Calculated properties

According to HSEsol, zinc blende ZnS in F-43m, no. 216 has a calculated smallest direct gap of 3.322 eV. When ZnS (F-43m) is measured, the band gap is 3.7 eV (295 K, optical transmission).
At the mBJ level, zinc oxide in F-43m, no. 216 (3 GPa) shows a calculated smallest direct gap of 2.482 eV. In the lab, ZnO (zinc blende, F-43m) at ambient pressure shows a band gap of 3.27 eV.
At the GGA-PBE level, AgAlTe2 in I-42d shows a calculated smallest direct gap of 1.039 eV. When it is measured, the band gap is 2.27 eV (300 K, room-temperature measurement quoted from Tell et al.).
According to PBE0@PBE, B1 Ga1 P1 Sb1 in P3m1, no. 156 (+1.5% equibiaxial strain in (0001)) has a calculated smallest direct gap of 1.941 eV.